1. GaTe (gallium telluride), two-dimensional crystal, on the lattice of GaSe: PBEsol+D3 calculated min. direct gap 2.509 eV
2. Ba2Bi2O5 (space group P21/c): HSE06@PBE calculated min. direct gap 3.078 eV
3. tetragonal ZrHfSi₂O₈ (space group #119): WC calculated min. direct gap 5.050 eV
4. AlBP2 (space group Amm2): DFT (LDA) calculated min. direct gap 0.843 eV
5. ScAlN2 (space group P4/mmm): PBE0 calculated min. direct gap 2.567 eV
6. R-niobium pentoxide (space group #12), +1% uniaxial strain along [100]: PW91 calculated min. direct gap 2.613 eV; vs experimental value: unstrained Nb2O5 (orthorhombic, Pbam): band gap = 3.5 eV
7. trigonal Al₂GaAs₃ (space group #156): r2SCANh calculated min. direct gap 1.909 eV
8. trigonal Mg₃S₂Se (space group #164), +1% biaxial strain in the (11-20) plane: DFT (LDA) calculated min. direct gap 2.716 eV
9. rhombohedral SnSi₁₁ (space group #146), +4.5% biaxial strain in the (0001) plane, other dimensions held: LAK calculated min. direct gap 0.919 eV
10. orthorhombic SnGeO₄ (space group #65): HSE06@PBE calculated min. direct gap 2.776 eV
11. cubic LiBr (lithium bromide) (space group #225), on the lattice of LiCl: DFT (LDA) calculated min. direct gap 5.904 eV; vs experimental value: unstrained LiBr (rock salt, Fm-3m): band gap = 7.6 eV (mostly low-temperature values)
12. trigonal SrBa₂Si₆N₂O₁₂ (space group #143): GLLB-SC calculated min. direct gap 8.433 eV
13. Sb2SeTe2, sheet, +1.5% uniaxial strain along a shortest lattice vector: PBE0@PBE calculated min. direct gap 1.697 eV
14. wurtzite zinc sulfide (space group #186), started as wurtzite: DFT-PBEsol calculated min. direct gap 2.155 eV; vs experimental value: band gap = 3.91 eV (2H, 2 K, gap at Gamma)
15. monoclinic AlAgSeTe (space group #9), -1.2% biaxial strain in the (001) plane: HSE06@PBE calculated min. direct gap 1.938 eV
16. orthorhombic HfZr₄O₁₀ (space group #71), at 6 GPa: DFT-PBEsol calculated min. direct gap 3.537 eV
17. trigonal ZnHgSSe (space group #156), -0.8% biaxial strain in the (0001) plane: DFT-HSE06 calculated min. direct gap 0.796 eV
18. trigonal Si₆GeC₅ (space group #157), +2% biaxial strain in the (0001) plane, other dimensions held: HSE06@PBE calculated min. direct gap 2.585 eV
19. orthorhombic GeZr₂O₆ (space group #21), on the lattice of GeTi2O6: DFT-PBE calculated min. direct gap 4.516 eV
20. Pb2ScTaO6 (space group Amm2): vdW-DF calculated min. direct gap 3.053 eV
21. hexagonal GaN (gallium nitride) (space group #194): DFT-PBE calculated min. direct gap 1.319 eV; vs experimental value: GaN (wurtzite, P63mc): band gap = 3.4 eV (at Γ)
22. orthorhombic NiRb₂Te₂ (space group #71), +2% uniaxial strain along [010], other dimensions held: PBE0 calculated min. direct gap 2.896 eV
23. trigonal Zn₂MgS₃ (space group #156): DFT (LDA) calculated min. direct gap 2.291 eV
24. tetragonal GaMg₆LiO₈ (space group #123): HSE06@PBE calculated min. direct gap 4.562 eV
25. trigonal Ge₃Si (space group #156), +1.8% shear strain between [1-100] and [0001]: MS2 calculated min. direct gap 0.425 eV
26. double perovskite Cs2AgInF6 (space group Fm-3m): GW (G₀W₀@PBE) calculated min. direct gap 4.725 eV
27. 19H-silicon carbide (space group #156): DFT-PBE calculated min. direct gap 3.092 eV; vs experimental value: SiC (cubic, F-43m): smallest direct gap = 6.0 eV (300 K)
28. trigonal ZnBeO₂ (space group #156): PBE0@PBE calculated min. direct gap 4.704 eV
29. alpha-Si3N4 (space group P31c), +1.6% biaxial strain in the (10-10) plane: HSE06@PBE calculated min. direct gap 6.188 eV; vs experimental value: unstrained Si3N4 (P31c): optical gap = 5.6 eV (powder, diffuse reflectance edge)
30. ZrSnS3Se (space group P3m1), at 3 GPa: PBE0 calculated min. direct gap 2.688 eV
31. tetragonal ZnLaNO (space group #129): GW (G₀W₀@PBEsol) calculated min. direct gap 2.305 eV
32. monoclinic AlGa₃InY₃N₈ (space group #6): HSE06@PBE calculated min. direct gap 2.603 eV